Calculated properties

MACE-MPA-0 (a learned potential that was trained on PBE), at its own relaxed structure and not DFT's gives C15 ScIr2 [Fd-3m] a heat of formation of -0.74 eV per atom. Experiment gives it a formation enthalpy of -198.9 kJ/mol (powder, direct synthesis calorimetry).
MS2 predicts that cubic MnV2O4 [Fd-3m, #227] has a heat of formation of -2.34 eV per atom.
r²SCAN+rVV10, corrected for spin-orbit coupling gives orthorhombic CsCu2I3 [Cmcm, #63] a heat of formation of -0.71 eV per atom.
r²SCAN+rVV10, corrected for spin-orbit coupling predicts that orthorhombic SrSn2Se4 [Fdd2, #43] (remark: it relaxed far from the starting structure) has a heat of formation of -0.96 eV per atom.
BLYP gives L10 FePt [P4/mmm] a heat of formation of -0.24 eV per atom. Experiment gives FePt (P4/mmm) a formation enthalpy of -45.9 kJ/mol, or -0.238 eV per atom (give or take 0.02).
r²SCAN predicts that trigonal Ca(OH)2 [P-3m1, #164] has a heat of formation of -2.01 eV per atom. When it is measured, the formation enthalpy is -235.5 kcal/mol, or -2.042 eV/atom (CdI2 type, 298 K).
AM05 gives tetragonal Fe2As [P4/nmm, #129] a heat of formation of -0.12 eV per atom.
rVV10 predicts that Ba2YCu4O8 [Cmmm] has a heat of formation of -1.87 eV per atom.
MACE-MPA-0 (a learned potential that was trained on PBE), at its own relaxed structure and not DFT's gives orthorhombic TiPd martensite a heat of formation of -0.55 eV per atom.
GGA-PBEsol gives tetragonal AuI [P4_2/ncm, #138] a heat of formation of 0.01 eV per atom. Experiment gives AuI (P42/ncm) a formation enthalpy of 0.2 kcal/mol (298 K).
HSEsol gives tetragonal SrMg3SiN4 [I4_1/a, #88] a heat of formation of -1.14 eV per atom.
MACE-MPA-0 (a learned potential that was trained on PBE), at its own relaxed structure and not DFT's gives α-Zn3P2 a heat of formation of -0.20 eV per atom. When it is measured, the formation enthalpy is -173 kJ/mol (give or take 0.022, from black phosphorus, at 298 K, from electromotive forces of galvanic cells).
B3LYP predicts that diaspore (AlO(OH)) [Pnma, #62] has a heat of formation of -2.51 eV per atom. In experiments on it, the formation enthalpy is -1998.9 kJ/mol for Al2O3(H2O) (diaspore, 298 K).
PBE+D3 gives orthorhombic Ag2GeS3 [Cmc2_1, #36] a heat of formation of -0.22 eV per atom. As measured, it has a formation enthalpy of -198 kJ/mol, or -0.342 eV/atom (298 K, EMF).
optB88-vdW gives orthorhombic La4Ni3O10 [Cmce, #64] a heat of formation of -2.65 eV per atom.
rVV10 gives α-Na3PS4 a heat of formation of -0.95 eV per atom.
BLYP predicts that orthorhombic CePt [Cmcm, #63] has a heat of formation of -1.31 eV per atom. In the lab, it shows a formation enthalpy of -207.6 kJ/mol (298 K, high temperature calorimetry).
PBE0 gives Tl-2212 (Tl2Ba2CaCu2O8) a heat of formation of -1.55 eV per atom.
r²SCANh predicts that trigonal Zn3In2S6 [P3m1, #156] has a heat of formation of -0.84 eV per atom.
vdW-DF-cx gives 3R-AgInO2 a heat of formation of -1.10 eV per atom.
AM05 predicts that monoclinic Ag2In2GeSe6 [Cc, #9] has a heat of formation of -0.34 eV per atom.
BLYP gives triclinic Fe2B2O5 [P-1, #2] a heat of formation of -1.84 eV per atom.
GGA-PBE gives iridarsenite (IrAs2) a heat of formation of -0.47 eV per atom.
rev-vdW-DF2 predicts that Nb2SnC MAX phase has a heat of formation of -0.49 eV per atom.
r²SCAN predicts that orthorhombic Ba2BiInS5 [Cmc2_1, #36] has a heat of formation of -1.48 eV per atom.
revTPSS gives perovskite KTaO3 a heat of formation of -2.66 eV per atom. Measurements on it find a formation enthalpy of -1408 kJ/mol, or -2.919 eV/atom (perovskite, powder, calorimetry).
B3LYP gives θ-CuAl2 [I4/mcm] a heat of formation of -0.17 eV per atom. Measurements on it find a formation enthalpy of -40.2 kJ/mol (θ).
r²SCANh gives monoclinic Tl2SnS3 [C2/m, #12] a heat of formation of -0.51 eV per atom.
BLYP predicts that tetragonal Li2PbGeS4 [I-42m, #121] has a heat of formation of -0.88 eV per atom.
GGA-PBE gives Heusler Mn2VGa [Fm-3m, #225] a heat of formation of -0.21 eV per atom.
r²SCAN+D4 predicts that B2 YMg [Pm-3m] has a heat of formation of -0.13 eV per atom. In the lab, it shows a formation enthalpy of -25.3 kJ/mol (by calorimetry).
r²SCAN+rVV10 gives rhombohedral Ca2N [R-3m, #166] a heat of formation of -0.93 eV per atom.